At the DFT (PBEsol) level, siderite (iron(II) carbonate) shows a volume of 9.4 Å^3/atom. Measurements on it find a volume of 9.75 Å³/atom (diffraction).
According to rev-vdW-DF2, orthorhombic Ni4B3 [Pnma] has a volume of 8.3 Å^3/atom. When it is measured, the volume is 8.36 Å³/atom (diffraction).
According to LC-ωPBE, cubic Bi12GeO20 [I23] (geometry: r2SCAN) has a calculated minimum direct band gap of 8.81 eV.
According to BLYP, cubic GGG [Ia-3d] has a longitudinal sound velocity of 6.01 km/s, a transverse acoustic velocity of 3.35 km/s and a ΘD of 477 K. When it is measured, the longitudinal speed of sound is 6.393 km/s (garnet, single crystal, 298 K, Hill average of single-crystal constants, adiabatic, ultrasonic pulse), the transverse speed of sound is 3.528 km/s (garnet, single crystal, 293 K, Hill average of single-crystal constants, adiabatic, ultrasonic pulse) and the Debye temperature is 520 K.
At the r2SCAN meta-GGA level, tetragonal cadmium silicon diphosphide [I-42d] shows an elastic stiffness c33 of 110 GPa, an elastic stiffness c44 of 57.9 GPa and an elastic stiffness c66 of 54.0 GPa.
At the QSGW with the vertex level, ZnS2 [Pa-3] (on the r2SCAN structure) shows a calculated minimum direct band gap of 3.36 eV.
At the revPBE level, szomolnokite (FeSO4·H2O) shows a calculated energy band gap of 0.63 eV.
According to revPBE+D3, monoclinic Ag2MoI4O14 [C2/c] has an E_f of -0.52 eV atom⁻¹.
According to HSEsol, famatinite-type Cu3SbSe4 has a calculated energy band gap of 0.21 eV. Experiment gives Cu3SbSe4 (I-42m) a band gap of 0.29 eV (roughly, a direct gap, at room temperature, by diffuse reflectance, on a polycrystal).
According to vdW-DF2, rock-salt titanium(III) nitride [Fm-3m] has an E_f of -1.68 eV atom⁻¹. As measured, it has a formation enthalpy of -332.2 kJ/mol (rock-salt, 298 K).
At the r²SCAN+rVV10 level, γ-CuBr [F-43m] shows an elastic stiffness c33 of 61.0 GPa, an elastic stiffness c44 of 15.9 GPa and an elastic stiffness c66 of 15.9 GPa. In the lab, it shows a C44 of 14.7 GPa.
According to HSE06 hybrid DFT, zircon-type neodymium orthovanadate (geometry: r2SCAN) (remark: 4f levels left out) has a calculated energy band gap of 4.52 eV. When it is measured, the optical gap is 3.72 eV (zircon, single crystal, 298 K, direct, optical absorption).
At the r²SCANh level, PbCl2-type barium diiodide shows an a-axis lattice constant of 8.963 Å, a lattice constant b of 5.361 Å and a lattice parameter c of 10.770 Å. Experimentally, it has a = 8.922, b = 5.304, c = 10.695 Å (quoted from Brackett et al., on the paper's own axes).
According to r²SCANh, monoclinic CuCd(SeO3)2 [P21/c] has an E_f of -0.97 eV atom⁻¹.
According to r2SCAN meta-GGA, HfGeO4 [I41/a] has an E_f of -2.83 eV atom⁻¹.
According to r²SCAN+rVV10, tetragonal sodium tetrathioantimonate [P-421c] has a binding energy per atom relative to free atoms of 3.26 eV atom⁻¹.
At the r2SCAN meta-GGA level, orthorhombic lutetium monosilicide [Cmcm] shows an a-axis lattice constant of 4.135 Å, a lattice constant b of 10.231 Å and a lattice parameter c of 3.750 Å. Measurements on it find a = 4.15, c = 3.75 Å (on the paper's own axes).
At the r2SCAN meta-GGA level, orthorhombic palladium diselenide shows an a-axis lattice constant of 5.759 Å, a lattice constant b of 5.901 Å and a lattice parameter c of 8.147 Å. When PdSe2 (Pbca) is measured, a = 5.741, b = 5.866, c = 7.691 Å (powder, on the paper's own axes).
According to r²SCAN+rVV10, rock-salt lead monotelluride [Fm-3m] has an ε_inf of 23.2. When it is measured, the electronic permittivity is 32.6 (rock-salt).
At the SCAN level, monoclinic Cs2SnP2Se6 [P21/c] shows an a-axis lattice constant of 10.198 Å, a lattice constant b of 12.998 Å, a lattice parameter c of 11.355 Å and a lattice angle β of 94.44 deg.
At the HSE06 hybrid DFT level, 1T-zirconium disulphide shows an ε(0) of 25.6. Experimentally, it has a static permittivity of 34.5 (CdI2 type, in the basal plane, 298 K, infrared reflectance).
At the LAK level, Zn2MoO4(TeO3) [P21] shows a volume of 14.6 Å^3/atom. Experiment gives it a volume of 14.14 Å³/atom (293 K, diffraction).
At the DFT (PBE) level, monoclinic RbAuI3 [C2/m] shows an E_f of -0.69 eV atom⁻¹.
According to r²SCAN+U with independent particles and r²SCAN+U's gap, orthorhombic terbium manganite [Pnma] (r2SCAN+U relaxed structure) (remark: at long wavelengths) has a RI of 2.47 and a n_max − n_min of 0.198.